Simulation summary

[PET-OMat-S (machine-learned potential)] monoclinic Ti2WNiSi4 in Pm, no. 6 (remark: without LO-TO splitting): highest zone-center phonon frequency = 449 cm-1
[PBE] t-HfO2, +4.5% shear deformation between [100] and [001] (remark: without LO-TO splitting): highest zone-center phonon frequency = 664 cm-1; vs experimental value: unstrained HfO2 (P21/c): highest zone-centre phonon = 773 cm⁻¹ (Raman scattering)
[PET-OMat-S (machine-learned potential)] hexagonal Au6CTe in P-6m2, no. 187 (remark: without LO-TO splitting): highest zone-center phonon frequency = 507 cm-1
[LAK] wurtzite BAs in P63mc, no. 186 (remark: without LO-TO splitting): highest zone-center phonon frequency = 714 cm-1; vs experimental value: BAs (zinc blende, F-43m): highest zone-centre phonon = 697.7 cm⁻¹ (single crystal, Raman spectroscopy)
[PET-OMAD-S (machine-learned potential)] orthorhombic TiSi in Cmmm, no. 65, (001) biaxial strain, ε = +1.5% (remark: without LO-TO splitting): highest zone-center phonon frequency = 364 cm-1
[PET-MAD-S 1.6 (machine-learned potential)] tetragonal Sc2CN in P4/mmm, no. 123 (remark: without LO-TO splitting): highest zone-center phonon frequency = 508 cm-1
[PBEsol] orthorhombic In2GaP3 in Imm2, no. 44 (remark: without LO-TO splitting): highest zone-center phonon frequency = 361 cm-1
[PBE+D3(BJ)] tetragonal CuSe in P4/nmm, no. 129, uniaxial ε_[110] = +1.6%, ε_⊥ = 0 (remark: without LO-TO splitting): highest zone-center phonon frequency = 235 cm-1; vs experimental value: unstrained CuSe (hexagonal CuSe, P63/mmc): highest zone-centre phonon = 262 cm⁻¹ (powder, micro-Raman spectroscopy)